Simulation summary

Within r²SCAN+rVV10, CdBiO2Cl (Cmcm) is found to have a V/N of 17.7 Å^3/atom. As measured, CdBiO2Cl (P21/m) has a volume of 18.65 Å³/atom (293 K, diffraction).

Within rev-vdW-DF2, monoclinic ordered GeS0.25Se0.75 (Pm, no. 6) (remark: doubtful) is found to have a direction-averaged hole mass mh (harmonic mean) of 0.481 m_e.

Within MACE-MPA-0 (machine-learned potential), TaAs (I41md) is found to have an enthalpy of formation of -0.49 eV atom⁻¹.

trigonal Al3P2As (P3m1, no. 156) (+0.75% uniaxial strain parallel to [0001]) was studied in GW (G0W0@PBE), where its calculated minimum direct band gap equals 3.148 eV.

tetragonal NaMgSb (P4/nmm, no. 129) was studied in r²SCAN+D4, where its V/N equals 27.0 Å^3/atom. In experiments on it, the volume is 27.57 Å³/atom (diffraction).

Within PBE+D3(BJ), CdI2-type tin(IV) selenide is found to have a V/N of 25.6 Å^3/atom. In the lab, it shows a volume of 25.73 Å³/atom (diffraction).

orthorhombic TlMnTiO4 (Pnma, no. 62) was studied in PBE+U, where its calculated E_CBM − E_VBM over the mesh k-points only (may exceed the true Eg, taken as 0 if below 0.1 eV) equals 1.38 eV.

ZnCdGa4Se8 (C2) (on the lattice of ZnCdAl4Se8) was studied in r²SCAN+rVV10, where its direction-averaged hole mass mh (harmonic mean) equals 0.364 m_e.

Within PBE, an atomically thin sheet of Bi2Sb2Te3Se3 is found to have a VBM depth below vacuum of 5.32 eV.

YAu (Pm-3m) (on the lattice of YCu) was studied in PBEsol, where its average DOS within approximately ±0.2 eV of the Fermi level equals 0.627 states/eV per atom and its average band velocity magnitude at EF equals 6.291 10⁵ m/s.

ScPO4 (I-4) (+2.4% biaxial strain in the (001) plane) was studied in PBE, where its unit cell dimension a equals 5.859 Å, its unit cell dimension c equals 7.776 Å, its density equals 1.741 g/cm3, its average distance from each atom to its closest neighbor equals 1.618 Å, its shortest O nearest-neighbour distance equals 1.548 Å and its maximum first-shell bond length around oxygen equals 1.548 Å. In experiments on unstrained ScPO4 (pretulite, I41/amd), the density is 3.71 g/cm³ (calculated from X-ray cell).

Within Tersoff (force field), monoclinic ordered Ge0.25Si0.75 (P2/m, no. 10) (-0.8% isotropic strain within the (100) plane) is found to have a lowest zone-center optical phonon frequency (negative if imaginary) of 135.3 cm^-1.

rhombohedral Ge7Sn5 (R3, no. 146) was studied in PBEsol, where its V/N equals 27.5 Å^3/atom.

Within PBEsol, tetragonal CoPtNi2 (P4mm, no. 99) is found to have an average DOS within approximately ±0.2 eV of the Fermi level of 1.324 states/eV per atom, an average band velocity magnitude at EF of 2.748 10⁵ m/s, a spin polarization near the Fermi level of -69.32 % and a maximum spin magnetic moment on a single atom of 1.862 μB.

monoclinic PdNiGe2 (P21/m, no. 11) was studied in PBEsol, where its V/N equals 14.5 Å^3/atom.

Within PBE, trigonal GeSi3C3Sn (P3m1, no. 156) (+2.4% (11-20) biaxial strain, out-of-plane dimension fixed) (remark: doubtful) is found to have an energy difference ΔE with respect to the unstrained lattice of 16.37 meV per atom.